DFT results

Task: estimate the WC result for TiMn2Al (P4/mmm).
Answer: volume 12.8 Å³ per atom

Task: estimate the MACE-MPA-0 (machine-learned potential) result for ordered Cd0.375Mg0.625S0.5Se0.5 (P3m1).
Answer: lowest optical phonon at the zone centre (negative if imaginary) 20.32 cm⁻¹

Task: estimate the HSE12s result for TaSrO3 (I4/mcm).
Answer: volume 12.9 Å³ per atom

Task: estimate the DFT (r2SCAN) result for ZnGeAs2 (Ama2).
Answer: volume 22.7 Å³ per atom
In the lab, ZnGeAs2 (I-42d) shows a volume of 22.40 Å³/atom (diffraction).

Q: What does DFT-PBEsol give for GaCu3Ti2 (Cmmm)?
A: The density is 7.234 g/cm³, the mean distance to the nearest neighbour is 2.644 Å, the lattice constant a is 3.888 Å, the lattice constant b is 11.68 Å, the lattice constant c is 3.601 Å and the mean distance from the Ga site to its 8 nearest neighbours is 2.655 Å.

Q: What does DFT (LDA) give for Ga4AlNP4 (R3m) (biaxially strained by -4.5% in the (0001) plane)?
A: The volume is 16.7 Å³ per atom.

Task: estimate the PET-OMat-S (machine-learned potential) result for Bi2NiCu4Ag (Pm).
Answer: bulk modulus 91 GPa

Task: estimate the WC result for Al3MnNi2Y3 (P-62m) (120° spin spiral).
Answer: magnetic moment 0.00 μB per atom

Q: What does hybrid DFT (HSE06) give for BiBa2KO5 (Immm)?
A: The lattice constant a is 4.271 Å, the lattice constant b is 6.482 Å, the lattice constant c is 12.14 Å, the density is 5.956 g/cm³, the mean distance to the nearest neighbour is 2.329 Å and the shortest distance from Bi to its first shell of neighbours is 2.095 Å.

Task: estimate the PET-MAD-S 1.6 (machine-learned potential) result for Fe2Mg2Ge2N (C2/m).
Answer: volume 14.1 Å³ per atom

Q: What does DFT-PBEsol give for SnS (tin monosulfide) (P6_3mc) (pressurized to 1.5 GPa)?
A: The volume is 28.5 Å³ per atom.
As measured, SnS (Pnma) at ambient pressure has a volume of 24.54 Å³/atom (diffraction).

Task: estimate the mBJ result for Cd3HgS4 (Amm2) (-1.5% biaxial strain in the (010) plane).
Answer: onset of strong absorption (10 per μm) 3.174 eV, reflectance at 589 nm 16.73 %, refractive index at 589 nm 2.384, extinction coefficient at 589 nm 0.023, refractive index at 193 nm 2.304 and extinction coefficient at 193 nm 1.077

Q: What does DFT (r2SCAN) give for Fe10Ga5Sn (Immm) (remark: doubtful: it relaxed to a cell whose proportions differ from the given one's by over 8%)?
A: The magnetic moment is 1.64 μB per atom.

Q: What does DFT (r2SCAN) give for NiOBr (Pmmn)?
A: The density of states within about 0.2 eV of the Fermi level is 0.334 states/eV per atom, the spin polarisation near the Fermi level is 94.79 % and the largest spin moment on one atom is 1.006 μB.

Q: What does DFT (r2SCAN) give for Zr3NbTi2Ge4 (Amm2) (+1.6% biaxial strain in the (100) plane)?
A: The lattice constant a is 3.676 Å, the lattice constant b is 9.989 Å, the lattice constant c is 9.920 Å, the density is 6.864 g/cm³, the mean distance to the nearest neighbour is 2.672 Å and the shortest distance from Nb to its first shell of neighbours is 2.656 Å.

Q: What does PBE0-1/3 give for α-lead(II) oxide (P4/nmm) (+2% uniaxial strain parallel to [110])?
A: The calculated smallest direct gap is 4.473 eV.
In experiments on unstrained PbO (P4/nmm), the smallest direct gap is 2.84 eV (300 K, optical absorption).